DFT results

Li2TaNbO6 (R3), at 3 GPa; PBEsol; change in volume: -2.273 %
WSSe (P-3m1); LDA; theoretical smallest direct gap: 1.697 eV; vs observed: WSSe (alloy, P63/mmc): optical gap 1.77 eV (1 layer, micro-photoluminescence peak)
ZnSnO3 (R3c); LDA (remark: doubtful: it includes the strain energy of another functional's geometry); formation energy: -1.8 eV per atom
MoMnGe2 (P2_1), -2% biaxial strain in the (001) plane; MACE-MPA-0 (machine-learned potential); energy relative to the unstrained cell: 9.462 meV/atom; mean in-plane stress, positive in tension: -5.291 GPa
AgLi4Br5 (I4/mmm), at 2 GPa; B3LYP; theoretical band gap: 3.4 eV
hcp Co, +1.6% biaxial strain in the (0001) plane; r²SCAN; magnetic moment: 1.8 μB per atom; vs observed: unstrained Co (P63/mmc): saturation moment per atom 1.715 μB (extrapolated to 0 K)
AlInO3 (R3m); PBEsol (remark: without LO-TO splitting); highest zone-center phonon: 648 cm⁻¹
fcc Ni; r²SCAN; density of states within about 0.2 eV of the Fermi level: 1.286 states/eV per atom; mean Fermi velocity: 3.424 10⁵ m/s; spin polarisation near the Fermi level: -77.57 %; shear modulus (Hill average): 106.8 GPa; Young's modulus (Hill average): 276.9 GPa; elastic constant C11: 315.5 GPa; vs observed: shear modulus 75.8 GPa (fcc), Young's modulus 210 GPa (fcc), C11 247 GPa (cubic, single crystal, 298 K)
L12 SnPt3, -0.75% biaxial strain in the (110) plane; PBEsol; volume: 16 Å³ per atom; vs observed: unstrained SnPt3 (Pm-3m): volume 16.00 Å³/atom (diffraction)
Sc2GaAl2N5 (R-3m), on the lattice of Sc2InAl2N5; PBEsol; electron effective mass: 0.38 electron masses
SnGe3S4 (Cm); PBEsol; theoretical smallest direct gap: 0.805 eV; vs observed: Ge0.75Sn0.25S (Pnma): smallest direct gap 1.43 eV (nanostructure, diffuse reflectance)
portlandite (CaH2O2), +3% biaxial strain in the (0001) plane; PBE+D3(BJ); volume: 11 Å³ per atom; vs observed: unstrained CaH2O2 (P-3m1): volume 10.96 Å³/atom (diffraction)
Pb4SSe2Te (R3m), +0.5% biaxial strain in the (0001) plane; PBE; strain normal to the (0001) plane: -0.511 %
Ga3Li (Pm-3m), -0.8% biaxial strain in the (111) plane; PBE; theoretical band gap: 0.0 eV
rhombohedral TiBaO3 (R3m), -2% uniaxial strain along [0001]; HSE06; theoretical smallest direct gap: 4.275 eV; vs observed: unstrained TiBaO3 (P4mm): smallest direct gap 3.05 eV (298 K, optical absorption)
ZrSnS4, sheet, -1% biaxial strain in its plane; PBE; energy relative to the unstrained cell: 2.094 meV/atom; mean in-plane stress, positive in tension: -0.837 N/m